First-principles data

Formula	Space group	System	Theory	Remark	Result	lab value
HfGeO4	I41/amd	temperature: 300	Boltzmann equation in PET-MAD, on a structure that the potential relaxed and DFT didn't	-	mean lattice thermal conductivity κL at 300 K (BTE, machine learning potential) 13.87 W/(m·K); lattice thermal conductivity along the most conductive direction at 300 K from the Boltzmann transport equation with a machine-learned potential 16.55 W/(m·K); κL along the lowest-κ direction at 300 K (MLIP, BTE) 12.53 W/(m·K); lattice thermal conductivity anisotropy ratio κ_max/κ_min at 300 K (BTE, machine-learned potential) 1.32; Tr(κL)/3 of the isotope-pure crystal at 300 K from the phonon Boltzmann equation with an ML interatomic potential 13.99 W/(m·K); mean ratio of phonon linewidth to phonon frequency at 300 K from the Boltzmann equation with MLIP force constants 1.30 %	-
La2Cu2O5	P42/m	temperature: 300	Boltzmann equation in PET-OMat, on a structure that the potential relaxed and DFT didn't	without scattering by spins	mean lattice thermal conductivity κL at 300 K (BTE, machine learning potential) 4.24 W/(m·K); lattice thermal conductivity along the most conductive direction at 300 K from the Boltzmann transport equation with a machine-learned potential 4.56 W/(m·K); κL along the lowest-κ direction at 300 K (MLIP, BTE) 4.08 W/(m·K); lattice thermal conductivity anisotropy ratio κ_max/κ_min at 300 K (BTE, machine-learned potential) 1.12; Tr(κL)/3 of the isotope-pure crystal at 300 K from the phonon Boltzmann equation with an ML interatomic potential 4.24 W/(m·K); phonon thermal conductivity along a at 300 K from the BTE with MLIP force constants 4.08 W/(m·K)	-
MgZnO₂	P-4m2	temperature: 300	Boltzmann equation in PET-MAD, on a structure that the potential relaxed and DFT didn't	-	mean lattice thermal conductivity κL at 300 K (BTE, machine learning potential) 39.94 W/(m·K); lattice thermal conductivity along the most conductive direction at 300 K from the Boltzmann transport equation with a machine-learned potential 43.98 W/(m·K); κL along the lowest-κ direction at 300 K (MLIP, BTE) 31.86 W/(m·K); lattice thermal conductivity anisotropy ratio κ_max/κ_min at 300 K (BTE, machine-learned potential) 1.38; Tr(κL)/3 of the isotope-pure crystal at 300 K from the phonon Boltzmann equation with an ML interatomic potential 43.47 W/(m·K); mean ratio of phonon linewidth to phonon frequency at 300 K from the Boltzmann equation with MLIP force constants 0.85 %	-
OsGa₂	Fddd	temperature: 300	Boltzmann equation in PET-MAD, on a structure that the potential relaxed and DFT didn't	-	mean lattice thermal conductivity κL at 300 K (BTE, machine learning potential) 8.33 W/(m·K); lattice thermal conductivity along the most conductive direction at 300 K from the Boltzmann transport equation with a machine-learned potential 10.08 W/(m·K); κL along the lowest-κ direction at 300 K (MLIP, BTE) 6.90 W/(m·K); lattice thermal conductivity anisotropy ratio κ_max/κ_min at 300 K (BTE, machine-learned potential) 1.46; Tr(κL)/3 of the isotope-pure crystal at 300 K from the phonon Boltzmann equation with an ML interatomic potential 8.43 W/(m·K); mean ratio of phonon linewidth to phonon frequency at 300 K from the Boltzmann equation with MLIP force constants 1.00 %	-
HfSiO4	I41/amd	temperature: 300	Boltzmann equation in PET-MAD, on a structure that the potential relaxed and DFT didn't	-	mean lattice thermal conductivity κL at 300 K (BTE, machine learning potential) 21.33 W/(m·K); lattice thermal conductivity along the most conductive direction at 300 K from the Boltzmann transport equation with a machine-learned potential 26.62 W/(m·K); κL along the lowest-κ direction at 300 K (MLIP, BTE) 18.69 W/(m·K); lattice thermal conductivity anisotropy ratio κ_max/κ_min at 300 K (BTE, machine-learned potential) 1.42; Tr(κL)/3 of the isotope-pure crystal at 300 K from the phonon Boltzmann equation with an ML interatomic potential 21.50 W/(m·K); mean ratio of phonon linewidth to phonon frequency at 300 K from the Boltzmann equation with MLIP force constants 0.95 %	thermal conductivity = 11 W/(m K) (polycrystal, 295 K)
La₂O₃	P-3m1	temperature: 300	Boltzmann equation in PET-MAD, on a structure that the potential relaxed and DFT didn't	-	mean lattice thermal conductivity κL at 300 K (BTE, machine learning potential) 3.02 W/(m·K); lattice thermal conductivity along the most conductive direction at 300 K from the Boltzmann transport equation with a machine-learned potential 3.23 W/(m·K); κL along the lowest-κ direction at 300 K (MLIP, BTE) 2.61 W/(m·K); lattice thermal conductivity anisotropy ratio κ_max/κ_min at 300 K (BTE, machine-learned potential) 1.24; Tr(κL)/3 of the isotope-pure crystal at 300 K from the phonon Boltzmann equation with an ML interatomic potential 3.02 W/(m·K); mean ratio of phonon linewidth to phonon frequency at 300 K from the Boltzmann equation with MLIP force constants 4.77 %	-
Ba₃CaAlVO₈	Pc	temperature: 300	Boltzmann equation in PET-MAD, on a structure that the potential relaxed and DFT didn't	-	mean lattice thermal conductivity κL at 300 K (BTE, machine learning potential) 1.04 W/(m·K); lattice thermal conductivity along the most conductive direction at 300 K from the Boltzmann transport equation with a machine-learned potential 1.19 W/(m·K); κL along the lowest-κ direction at 300 K (MLIP, BTE) 0.93 W/(m·K); lattice thermal conductivity anisotropy ratio κ_max/κ_min at 300 K (BTE, machine-learned potential) 1.28; Tr(κL)/3 of the isotope-pure crystal at 300 K from the phonon Boltzmann equation with an ML interatomic potential 1.05 W/(m·K); mean ratio of phonon linewidth to phonon frequency at 300 K from the Boltzmann equation with MLIP force constants 4.48 %	-
BeInAsTe	P3m1	temperature: 300	Boltzmann equation in PET-MAD, on a structure that the potential relaxed and DFT didn't	-	mean lattice thermal conductivity κL at 300 K (BTE, machine learning potential) 14.77 W/(m·K); lattice thermal conductivity along the most conductive direction at 300 K from the Boltzmann transport equation with a machine-learned potential 16.53 W/(m·K); κL along the lowest-κ direction at 300 K (MLIP, BTE) 11.24 W/(m·K); lattice thermal conductivity anisotropy ratio κ_max/κ_min at 300 K (BTE, machine-learned potential) 1.47; Tr(κL)/3 of the isotope-pure crystal at 300 K from the phonon Boltzmann equation with an ML interatomic potential 15.46 W/(m·K); relative coherence contribution to the lattice thermal conductivity at 300 K (BTE, machine-learned potential) 1.11 %	-